Calculated properties

* hexagonal HfWN2 [P-6m2]: DFT (PBEsol) average volume per atom 10.6 Å^3/atom
* wurtzite copper(I) iodide [P6_3mc], +0.8% uniaxial strain along [0001]: GFN1-xTB (tight binding) average volume per atom 29.8 Å^3/atom; vs experiment: unstrained CuI (P63mc): volume = 28.51 Å³/atom (diffraction)
* orthorhombic antimony telluride [Pnma]: PBE+D3(BJ) average volume per atom 31.6 Å^3/atom; vs experiment: Sb2Te3 (R-3m): volume = 31.24 Å³/atom (diffraction)
* tetragonal Mg5Zn2O7 [I4/mmm], +2.4% uniaxial strain along [001]: rigid-ion Morse (force field) average volume per atom 9.5 Å^3/atom
* Sc4GaN5 [C2/m]: PET-OMAD-S (machine-learned potential) average volume per atom 10.8 Å^3/atom
* paraelectric lithium niobate [R-3c], -0.5% biaxial strain in the (0001) plane: DFT (PBE) average volume per atom 10.8 Å^3/atom; vs experiment: unstrained LiNbO3 (R-3c): volume = 10.29 Å³/atom (diffraction)
* fluorite-type PtSn2 [Fm-3m]: revPBE average volume per atom 23.9 Å^3/atom; vs experiment: volume = 22.19 Å³/atom (diffraction)
* hexagonal dicobalt silicide [P6_3/mmc], at 16 GPa: PET-OMAD-S (machine-learned potential) average volume per atom 9.7 Å^3/atom; vs experiment: Co2Si (Pnma) at ambient pressure: volume = 10.89 Å³/atom (diffraction)